Ga2AlP3 in I-4m2, no. 119, -0.5% uniaxial deformation along [100]; GFN1-xTB (tight binding); average volume per atom 22.1 Å³ per atom
Zr4Ti3N7 in C2/m, -1% biaxial strain in the (001) plane; PBEsol; average volume per atom 10.6 Å³ per atom
LaLuO3 in P3m1, no. 156; MACE-MPA-0 (machine-learned potential); average volume per atom 14.7 Å³ per atom
AuSbTe2 in R3m, no. 160, ε_biax = -0.5% in the (0001) plane; PBE; average volume per atom 27.7 Å³ per atom
Ag2BiSbS4 in C2/m, no. 12; PBEsol; average volume per atom 20.8 Å³ per atom
orthorhombic NaTaO3 in Pnma, no. 62; LDA; average volume per atom 11.3 Å³ per atom [expt.: volume 11.74 Å³/atom (diffraction)]
Ge2STe in Cm, no. 8, ε_biax = -0.75% in the (100) plane; PW91; average volume per atom 24.4 Å³ per atom
Fe3Co in Cmmm, no. 65, +0.8% uniaxial deformation along [100]; PBEsol; average volume per atom 11.0 Å³ per atom
α-Si3N4 in P31c, -2.25% biaxial strain in the (0001) plane; PBE; average volume per atom 10.3 Å³ per atom [expt.: unstrained Si3N4 (P31c): volume 10.49 Å³/atom (diffraction)]
LiAgF4 in P21/c, no. 14, P = 5 GPa; PBEsol; average volume per atom 11.5 Å³ per atom
SrAl2Si2 in P-3m1, at 3 GPa; LAK; average volume per atom 21.9 Å³ per atom
CsSbF6 in R-3, no. 148; MACE-MPA-0 (machine-learned potential) (remark: doubtful); average volume per atom 20.8 Å³ per atom [expt.: volume 18.62 Å³/atom (diffraction)]
rock-salt SnSe in Fm-3m; PW91; average volume per atom 27.7 Å³ per atom [expt.: volume 27.27 Å³/atom (diffraction)]
NiAg2Al5 in Pmm2, +1.2% biaxial strain in the (001) plane; PBEsol; average volume per atom 15.4 Å³ per atom
NiSi2 in Fm-3m; LAK; average volume per atom 13.3 Å³ per atom [expt.: volume 13.17 Å³/atom (diffraction)]
GeSi9 in I-4m2, no. 119, +1.6% uniaxial deformation along [100]; Tersoff (force field); average volume per atom 20.4 Å³ per atom